Cs3YF6 (Fm-3m) by DFT (PBEsol) -> V/N 24.0 Å³/atom; vs measured: Cs3YF6 (I4/mmm): volume = 23.21 Å³/atom (diffraction)
Fe5Sn (P-3m1), -1.5% biaxial strain in the (0001) plane by r2SCAN meta-GGA -> V/N 13.0 Å³/atom
W$_2$SnS$_6$ (No. 156), biaxial ε$_∥$ = -1%, (0001) plane by rev-vdW-DF2 -> V/N 19.2 Å³/atom
MgGa$_2$HfN$_4$ (No. 10) by r2SCAN meta-GGA -> V/N 10.2 Å³/atom
V$_2$MoNi (No. 123) by r2SCAN meta-GGA -> V/N 13.1 Å³/atom
Sn$_2$Ge$_2$Si$_3$ (No. 160), biaxial ε$_∥$ = +1.6%, (0001) plane by SevenNet-l3i5 (machine-learned potential) -> V/N 25.8 Å³/atom
In$_4$NPAs$_2$ (No. 115) by r2SCAN meta-GGA -> V/N 24.0 Å³/atom
Ti2Nb3Cu5 (P4/mmm) by vdW-DF3-opt1 -> V/N 14.2 Å³/atom